1. GaAlO3 in R-3, (0001) surface plane, 13.3 Å film: DFT-PBE theoretical band-gap energy 3.82 eV; vs experimental value: GaAlO3 (alloy, R-3c): band gap = 6.45 eV (film, XPS energy-loss onset)
2. fct PtFe, (110) surface plane, 9.5 Å film: DFT (LDA) mean density of states in a window of roughly ±0.2 eV centred on E_F 0.954 states/eV per atom, spin polarisation near the Fermi level -46.31 %, largest single-site spin moment (m_max) 2.978 μB
3. ordered PbSe0.5Te0.5 in P-1, (001) surface plane, 14.5 Å film: DFT-r2SCAN EA 3.41 eV
4. Sn4C3Ge in R3m, neutral interstitial carbon, 32-atom cell, from the pure elements: PET-MAD-S 1.6 (machine-learned potential) energy of formation 2.88 eV